DFT results

orthorhombic ZnSiN2 (space group Pna21) | PBE+D3(BJ)+U | m_e* 0.34 m0
karrooite (magnesium dititanate) (space group Cmcm), (001)-plane biaxial strain: +2%, cell clamped out of plane | GGA-PBE | average nearest-neighbor distance ⟨d_NN⟩ 1.924 Å | shortest Mg–neighbor distance in the first coordination shell 2.062 Å | maximum first-shell Mg–neighbour separation r_max 2.235 Å
WHfO4 (space group Cmmm) | LDA (remark: doubtful: it includes the strain energy of another functional's geometry) | formation energy per atom -2.9 eV per atom
hexagonal niobium diboride | GGA-PBEsol | near-Fermi-level density of states (DOS, window half-width ≈ 0.2 eV) 0.337 states/eV per atom | ⟨v_F⟩ 8.279 10⁵ m/s
ZrTaTi2Si4 (space group Pmm2) | GGA-PBE (remark: doubtful: it includes the strain energy of another functional's geometry) | formation energy per atom -0.4 eV per atom
TiSnS4, two-dimensional (2D) nanosheet, isotropic in-plane strain of +2% | GGA-PBE | CBM depth below vacuum 6.3 eV
Cr4ZrVC4 (space group C2/m) | r²SCAN | calculated E_g 0.0 eV
ScBiAl2O6 (space group R3) | MACE-MPA-0 (machine-learned potential) (remark: without LO-TO splitting) | maximum zone-center phonon frequency (no LO-TO splitting) 662 cm⁻¹
ScInN2 (space group R-3m), +1.6% equibiaxial strain in (0001) | PW91 | calculated smallest valence-to-conduction band gap at the same k-point 1.952 eV
BaSrHfZrO6 (space group Pmmm), +1% uniaxial strain parallel to [001] | GGA-PBEsol | strain-induced change in total energy 1.015 meV atom⁻¹ | applied uniaxial stress (σ > 0 for tension) 2.311 GPa
LaAu (space group Cmcm) | r²SCAN | V/N 28 Å³/atom
Ba2TiSnO6 (space group P4/mmm) | PBEsol+U (remark: doubtful) | hole eff. mass (directional harmonic avg.) 1.348 m0
Y3GaAl4O12 (space group R3), with the lattice vectors of In3GaAl4O12 | GGA-PBEsol | calculated E_g 3.8 eV
zinc germanium nitride (space group P3m1) | GGA-PBEsol | V/N 12 Å³/atom [experiment: ZnGeN2 (Pna21): volume = 11.40 Å³/atom (diffraction)]
Ga2BAsSb2 (space group I-4m2) | PET-MAD-S 1.6 (machine-learned potential) | formation energy per atom 0.4 eV per atom
SiWO5 (space group I4mm), P = 8 GPa | GGA-PBE | lattice parameter a 4.915 Å | c-axis length 8.315 Å | D_calc 4.826 g/cm^3 | average nearest-neighbor distance ⟨d_NN⟩ 1.699 Å | mean Si-site bond distance (CN = 5) 1.689 Å